[r2SCAN+D3(BJ)] chalcopyrite cadmium tin arsenide, +3% uniaxial deformation along [110]: energy relative to the unstrained cell = 5.094 meV/atom, uniaxial stress, positive in tension = 1.937 GPa
[r2SCAN meta-GGA] Ca₂SrBr₆ (P-62m) (remark: without LO-TO splitting): top optical phonon = 172 cm⁻¹
[PET-OMat-S (machine-learned potential)] CuAu-ordered GaAlAs₂ (P-4m2), biaxially strained by -0.75% in the (100) plane: energy relative to the unstrained cell = 1.125 meV/atom, mean in-plane stress, positive in tension = -1.028 GPa
[GW (G₀W₀@r2SCAN)] monoclinic calcium carbide-III: calculated band gap = 4.30 eV
[HSE06 hybrid DFT] Rb3Al2GaBi3H3 (R3), +1% uniaxial strain along [1-100]: calculated band gap = 0.80 eV
[PET-OMat-S (machine-learned potential)] La3Te2S (P-3m1): bulk modulus = 59 GPa
[rVV10] Sn₂NbS₃Se₃ (P3m1), at 2 GPa (remark: without LO-TO splitting): top optical phonon = 332 cm⁻¹
[vdW-DF3-opt2] Ca₂MgSe₃ (P-3m1): lowest optical phonon at the zone centre (negative if imaginary) = 91.04 cm⁻¹
[DD-RSH-CAM] gittinsite (CaZrSi₂O₇): calculated band gap = 8.81 eV
[PET-OMAD-S+D3(BJ) (machine-learned potential)] Mg₂ZnCdSe₄ (Cm): volume = 24.8 Å³ per atom
[MACE-MPA-0 (machine-learned potential)] sodium nitrite (Amm2) (remark: doubtful: it relaxed to a cell whose proportions differ from the given one's by over 8%): volume = 15.6 Å³ per atom [measured: NaNO2 (Imm2): volume = 13.00 Å³/atom (30 K, diffraction)]
[MS1] RuCuGa₂ (P4/mmm): density of states within about 0.2 eV of the Fermi level = 0.431 states/eV per atom
[r2SCAN-L] hcp scandium (P6₃/mmc): density of states within about 0.4 eV of the Fermi level = 1.773 states/eV per atom
[HSE12] Bi₃SbIn₄O₁₂ (Pm): energy of mixing from BiInO3 and SbInO3 in the Pnma structure = 3.092 meV/atom
[HSE06 hybrid DFT] NaTl4Br3I2 (C2/m): calculated smallest direct gap = 3.429 eV, shear modulus (Hill average) = 5.71 GPa, Young's modulus (Hill average) = 14.89 GPa, Poisson's ratio (Hill average) = 0.304, longitudinal speed of sound in a polycrystal = 1.900 km/s, transverse speed of sound in a polycrystal = 1.009 km/s
[r2SCAN meta-GGA] SrMgS₂O₈ (R-3), biaxially strained by -1.5% in the (0001) plane (remark: without LO-TO splitting): top optical phonon = 1182 cm⁻¹